PBE predicts that NaEuZn2 (P4/mmm, tetragonal) (remark: not the ground state) has a magnetic moment of 1.78 μB per atom.
PBE gives Li4MnSb2 (I4/mcm, tetragonal) a magnetic moment of 0.00 μB per atom.
When unstrained CoPd (phase not stated) is measured, the saturation moment per atom is 1.16 μB. PBE gives CoPd (P-6m2, hexagonal) (-1.5% strain applied along the [0001] axis) a magnetic moment of 1.14 μB per atom.
PBEsol gives OsFeNi6 (C2/m, monoclinic) a magnetic moment of 0.56 μB per atom.
r2SCAN gives La2CoNi7Zn2 (P-6m2) (+3% biaxial strain in the (0001) plane) a magnetic moment of 0.22 μB per atom.
When CrTe1.6 (alloy, C2/m) at ambient pressure is measured, the saturation moment per atom is 0.9231 μB (saturation magnetization). PBEsol predicts that Cr5Te8 (P-3m1) (at 2 GPa) has a magnetic moment of 1.08 μB per atom.
rev-vdW-DF2 gives CoVN2Cl2 (P-6m2, hexagonal) a magnetic moment of 0.56 μB per atom.
r2SCAN gives CrTiCN (P4/mmm, tetragonal) (-3% uniaxial deformation along [100], cell otherwise fixed) (remark: not the ground state) a magnetic moment of 0.69 μB per atom.
PBE gives antiperovskite Co4N (magnetic ordering: ferromagnetic) a magnetic moment of 1.24 μB per atom.
r2SCAN+rVV10 gives Co3NiSiPb (P3m1, trigonal) (-1.5% strain applied along the [0001] axis) a magnetic moment of 0.61 μB per atom.
PBE predicts that a two-dimensional crystal of Cr3CoS4Br4 (εxx = +2.4%, other strain components zero, x ∥ shortest lattice vector) has a magnetic moment of 0.75 μB per atom.
r2SCAN+D3(BJ) gives TiV (Cmmm) (on the lattice of TiNb) a magnetic moment of 1.27 μB per atom.
revPBE gives FeNiCdZn (Pmm2, orthorhombic) (+1.2% equibiaxial strain in (001)) a magnetic moment of 0.78 μB per atom.
PBE+D3(BJ) predicts that ZrVS4 (P-3m1) (+1% biaxial strain in the (0001) plane, other dimensions held) has a magnetic moment of 0.17 μB per atom.
PBEsol gives MnFe2Ni9 (P-3m1, trigonal) (biaxially strained by +1.5% in the (0001) plane, cell otherwise fixed) a magnetic moment of 1.20 μB per atom.
PBEsol gives ScCrFeCoO6 (R3, rhombohedral) (+2.25% shear, axes [1-100] and [0001]) a magnetic moment of 0.80 μB per atom.